Calculated properties

When dugganite-type Pb3Mn3(TeO6)(PO4)2 is calculated with r²SCAN+U (remark: the magnetic order is undecided), the magnetic moment per atom is 0.22 μB/atom.
We ran r2SCAN on monoclinic intermetallic ZrCrMn in Pm and found that its shear elastic modulus is 66 GPa and its Young's modulus is 158 GPa.
When a (201) slab of triclinic sodium vanadium oxide (Na4VO4) in P-1 is calculated with r2SCAN, the surface energy is 0.53 J m-2.
We ran r2SCAN on Li2CdO2 in P-3m1 and found that its shear elastic modulus is 56 GPa and its Young's modulus is 143 GPa.
When FeBe3 in Pm-3m is calculated with r2SCAN, the magnetic moment per atom is 0.43 μB/atom.
When tetragonal Zn2SiSe4 in I-42m is calculated with HSE06, the calculated Eg (direct) is 3.26 eV.
We ran r2SCAN on tetragonal Th4Ge3N2 in I4/mmm (remark: the magnetic order is undecided) and found that its magnetic moment per atom is 0.08 μB/atom.
We ran a learned potential, at 300 K with vibrations, on a structure that the potential relaxed and DFT didn't on chalcopyrite CuAlS2 and found that its vibrationally corrected equilibrium volume at 300 K (machine learning interatomic potential) is 18.55 Å³ per atom. Experimentally, it has a volume of 18.57 Å³/atom (diffraction).
When tetradymite-type Sb2Te2Se is calculated with r²SCAN+rVV10, the crystal density is 6.18 g/cm3, the decomposition energy ΔEd (compound minus competing phases) is -12 meV atom⁻¹ and the atomization energy per atom is 2.86 eV atom⁻¹.
When monoclinic yttrium vanadium oxide (Y2V3O9) in P21 is calculated with r²SCAN+U, the magnetic moment per atom is 0.21 μB/atom.
We ran DD-RSH-CAM with spin-orbit coupling on chalcopyrite BeSnAs2 and found that its calculated VBM–CBM gap is 1.22 eV.
We ran r2SCAN on orthorhombic potassium barium aluminum hydride (KBaAlH6) in Pnma and found that its magnetic moment per atom is 0.00 μB/atom.